Computed values

* Zr₂CS MAX phase, substitutional nitrogen impurity at the carbon site (N_C), on 1 of 8 sublattice sites: DFT-r2SCAN energy of substitution -1.25 eV
* ordered CrI₁.₅Br₁.₅, atomically thin sheet: DFT (LDA) (remark: doubtful) E_vac − E_CBM 5.03 eV
* PdPtGeSi (#31): DFT-r2SCAN (remark: doubtful: it includes the strain energy of another functional's geometry) enthalpy of formation -0.53 eV/atom
* ordered Ga₀.₅Al₀.₅Sb (#160), substitutional titanium impurity at the aluminum site (Ti_Al), on 1 of 7 sublattice sites: HSEsol (remark: doubtful) calculated largest gap near EF 0.529 eV
* hawleyite (CdS), (1 1 0)-oriented surface, 12.4 Å thick: DFT-PBEsol mean nearest-neighbor separation 2.484 Å, film thickness t from the outermost nuclear positions 10.65 Å, shortest interatomic contact 2.452 Å
* VW₂Si₄Ge₂ (#8): MACE-MPA-0 (machine-learned potential) enthalpy of formation -0.27 eV/atom
* In₃AlGa₂P₂As₄ (#21): MACE-MPA-0 (machine-learned potential) modulus of rigidity (Hill average) 27.65 GPa, Hill-averaged Young's modulus 72.35 GPa, highest Gamma-point phonon wavenumber of the calculated cell 330.8 cm-1, mixing enthalpy with respect to P2 In₃Ga₃P₂As₄ and P2 In₃Al₃P₂As₄ 4.377 meV atom⁻¹, ν_VRH 0.309, empirically estimated Vickers hardness 4.175 GPa
* trigonal Se (#154), neutral selenium self-interstitial (Seᵢ), 27 atoms per supercell, pure elements as reference: DFT (LDA) (remark: doubtful: it includes the strain energy of another functional's geometry) formation energy 2.28 eV
* Ga₃As₂Sb (#44): revPBE (remark: doubtful: it includes the strain energy of another functional's geometry) enthalpy of formation -0.25 eV/atom
* WVS₄ (#187), neutral sulfur vacancy (Vac_S) (next to 3 V), 24 atoms per supercell, pure elements as reference: DFT (LDA) (remark: doubtful: it includes the strain energy of another functional's geometry) formation energy 1.90 eV
* ordered Mg₀.₇₅Zn₀.₂₅O (#166): DFT-PBEsol volume 9.4 Å^3/atom
* orthorhombic NiGe (#62), (0 1 0)-oriented surface, 3.4 Å thick: PET-OMat-S (machine-learned potential) surface formation energy 1.09 J/m2
* InAl₂Sb₃ (#156), (112̄0)-oriented surface, 6.7 Å thick: DFT-PBE VBM depth below vacuum 4.83 eV
* Bi₃SbS₃Te₃ (#8), (0 1 0)-oriented surface, 4.2 Å thick: DFT-PBEsol mean nearest-neighbor separation 2.602 Å, shortest interatomic contact 2.424 Å
* Hg2In (I4/mmm): optB88-vdW calculated Eg 0.00 eV
* TaNbC2 (P-6m2), (11-20) surface, 7.4 Å film: DFT-r2SCAN work function Φ 4.07 eV
* MnSb (P63/mmc), (10-10) surface, 6.9 Å film: vdW-DF2 work function Φ 4.75 eV
* PrSbTe (#129), (1 0 0)-oriented surface, 4.4 Å thick: DFT-PBE magnetic moment per atom 0.67 Bohr magnetons per atom
* MgZnGeO₄ (#74), substitutional copper impurity at the zinc site (Cu_Zn), on 1 of 4 sublattice sites: DFT-PBE total magnetic moment per cell 1 μB, highest spin moment of any atom 0.618 μB
* In₄P₂AsSb (#6): DFT-r2SCAN calculated Eg 0.00 eV
* ZnCr2S4 (I41/amd), In substituting for Zn, 1 in 4: DFT-PBE cell parameter a 7.139 Å, c lattice constant 10.09 Å, average nearest-neighbor distance at the 4-coordinate dopant site 2.487 Å, change in cell volume per atom 1.762 %
* tungstenite (WS₂) (#194), atomically thin sheet, 4 ML: DFT-PBE VBM depth below vacuum 5.16 eV [measured: WS2 (R3m): ionisation energy 5.74 eV (film, 1 layer)]
* MoSSe (#187), substitutional bismuth impurity at the molybdenum site (Bi_Mo) (next to 6 Se), on 1 of 8 sublattice sites: DFT (LDA) (remark: doubtful: it includes the strain energy of another functional's geometry) energy of substitution 5.97 eV
* AuTlSe₂ (#119), (1 0 0)-oriented surface, 9.2 Å thick: DFT-PBEsol surface formation energy 0.08 J/m2
* HfSnO₄, film with its surfaces parallel to the (010) planes, ~7 Å slab cut parallel to {100} of the tetragonal parent structure, with Se occupying the outermost O sites: PW91 calculated Eg 0.57 eV
* CrNiTe₂ (#44), (0 1 0)-oriented surface, 17.1 Å thick: DFT-PBE surface formation energy 0.66 J/m2
* HfTa₃Se₇O (#25): DFT-PBEsol mean nearest-neighbour (NN) distance of selenium for a coordination number of 3 2.589 Å
* Li₄La₄SiGe₅ (#8): DFT-PBEsol calculated density 5.549 g/cm3, mean nearest-neighbor separation 2.716 Å, cell parameter a 18.79 Å, b lattice parameter 4.491 Å, c lattice constant 6.914 Å, lattice parameter β (conventional cell) 90.01 °
* InGaAsSb (#160), (112̄0)-oriented surface, 6.4 Å thick: RPBE (remark: doubtful: it includes the strain energy of another functional's geometry) surface formation energy 0.24 J/m2
* Ti3CN2 (P-3m1), (10-10) surface, 10.4 Å film: DFT-PBEsol surface formation energy 3.38 J/m2
* RbSbO₃ (#221): DFT-PBEsol calculated Eg 0.00 eV
* Rb₂NaAgTi₂O₆ (#5): DFT-PBEsol mean nearest-neighbour (NN) distance of sodium for a coordination number of 5 2.345 Å, mean nearest-neighbour (NN) distance of silver for a coordination number of 5 2.378 Å